Compound & Symmetry & Case & Method & Remark & Result & measured \\
\hline
hexagonal Laves phase Al2Hf & - & - & revTPSS & - & lattice constant a 5.215 Å; lattice constant c 8.627 Å & a = 5.25, c = 8.68 Å \\
orthorhombic silver chromate & - & - & r2SCAN0 & - & computed least direct gap 3.90 eV & - \\
lead(II) oxide & P4/nmm & - & B3LYP & it relaxed far from the starting structure; of the electrons alone, at long wavelengths & refractive index 1.96; birefringence 0.221 & refractive index = 2.61 (litharge, average index), size of the birefringence = 0.13 (litharge, at 671 nm, ordinary minus extraordinary index, Li light) \\
Th7Rh3 intermetallic & P63mc & - & PBE0 & - & net magnetic moment 0.00 μB/atom & - \\
eskolaite (chromia) & - & - & PBE+D3 & - & static dielectric constant 15.2 & static permittivity = 11.9 \\
Li2In2GeS6 & Cc & on the r2SCAN structure & PBE0 & - & computed band gap 3.83 eV & band gap = 3.45 eV \\
manganese tetraboride & P21/c & - & DFT-PBEsol & - & formation energy -0.33 eV/atom & - \\
CuHgO6Se2 & P21/c & - & HSEsol & - & spin moment of Cu 0.75 μB & - \\
O'3-sodium nickel oxide & - & - & HSEsol & - & volume 9.5 Å³/atom & volume = 9.98 Å³/atom (diffraction) \\
chalcopyrite copper indium sulfide & - & - & revTPSS & - & longitudinal speed of sound 4.59 km/s; transverse speed of sound 2.20 km/s; Debye temperature 262 K & Debye temperature = 264 K (bulk) \\
calcium zinc nitride (CaZn2N2) & P-3m1 & structure relaxed at the r²SCAN level & r2SCAN0 & - & computed band gap 2.83 eV & band gap = 1.92 eV (trigonal, isostructural to CaMg2N2, ceramic, 300 K, photoluminescence) \\
CdCl2-type NiCl2 & R-3m & - & PBE+U & - & formation energy -1.04 eV/atom & formation enthalpy = -75.5 kcal/mol (298 K) \\